Bi2SbS3 (space group P3m1) by PBE+rVV10L → volume 27.0 Å³ per atom
Cs4ClBr3 (space group Cmmm), -0.5% biaxial strain in the (001) plane by HSE06@PBE → computed band gap 5.50 eV
Co2Rh2Ru (space group I4/mmm) by PBE → magnetic moment 0.75 μB per atom
ZrHfN2 (space group P4mm), -2% biaxial strain in the (001) plane by PBEsol → strain normal to the (001) plane 0.698 %
RuCoNi2Si8 (space group Cmmm), at 12 GPa by PET-OMAD-S (machine-learned potential) → volume 12.5 Å³ per atom
Mo3TiN2 (space group Imm2), +0.75% shear strain between [010] and [100] by PBEsol → density of states within about 0.2 eV of the Fermi level 0.383 states/eV per atom, energy relative to the unstrained cell 0.342 meV/atom, shear stress 1.260 GPa
Bi2SbTe3 (space group P3m1), -1% biaxial strain in the (0001) plane by PBE+D3(BJ) (remark: doubtful: the gap is so narrow that the bands may be inverted) → hole mass (harmonic mean over directions) 0.058 m_e
AlAgSeS (space group I212121) by HSE06 → computed band gap 2.70 eV
TiZrHfSe6 (space group R3) by PBE → computed band gap 0.00 eV
MgAuP (space group P-62m) by WC → density of states within about 0.2 eV of the Fermi level 0.165 states/eV per atom
TlCrSiO4 (space group P213) by PBE+U → largest spin moment on one atom 2.830 μB
rock-salt titanium nitride, +2% biaxial strain in the (110) plane by PBEsol → volume 9.5 Å³ per atom; vs experimental value: unstrained TiN (Fm-3m): volume 9.51 Å³/atom (diffraction)
YAlN2 (space group P3m1) by PBEsol → volume 14.1 Å³ per atom
Zr2P2ClBr, sheet, +1% biaxial strain in its plane by HSE06 (remark: doubtful: the step to a band edge, which was taken from another method's bands, may not hold here) → ionization energy 4.44 eV
ZnCdSe2 (space group R3m), +1.5% biaxial strain in the (0001) plane by PW91 → computed smallest direct gap 0.718 eV; vs experimental value: unstrained ZnCdSe2 (alloy, F-43m): band gap 2.1 eV (experimental value quoted from Adachi's 2009 compilation)
cubic zirconia (space group Fm-3m) by r2SCAN+rVV10 → electron effective mass 0.84 electron masses
wurtzite boron phosphide, +0.5% biaxial strain in the (0001) plane by SCAN → computed smallest direct gap 3.037 eV; vs experimental value: BP (F-43m): smallest direct gap 4.25 eV (film, photo- and electroreflectance)
Li3PO4 (space group I4/mmm) by PBEsol → formation energy -2.02 eV per atom; vs experimental value: Li3PO4 (Pmn21): formation enthalpy -2096 kJ/mol (powder, 298.15 K, evaluated thermochemical data)
ZrSi2-type hafnium disilicide by PBE (remark: doubtful: it includes the strain energy of another functional's geometry) → formation energy -0.56 eV per atom
SnTiZn2O6 (space group C2/m) by PBE0 → computed smallest direct gap 4.618 eV
GaInO2 (space group P-6m2) by PBE+D3(BJ) (remark: doubtful) → density of states within about 0.2 eV of the Fermi level 0.090 states/eV per atom
zinc-blende aluminum arsenide (space group F-43m), -2% biaxial strain in the (001) plane by PBE → volume 23.0 Å³ per atom; vs experimental value: unstrained AlAs (F-43m): volume 22.67 Å³/atom (diffraction)
Li8TiGeO8 (space group Amm2) by SevenNet-0 (machine-learned potential) → lowest optical phonon at the zone centre (negative if imaginary) 104.3 cm⁻¹
AlCa3N3 (space group P4/mmm) by r²SCAN → density of states within about 0.2 eV of the Fermi level 0.307 states/eV per atom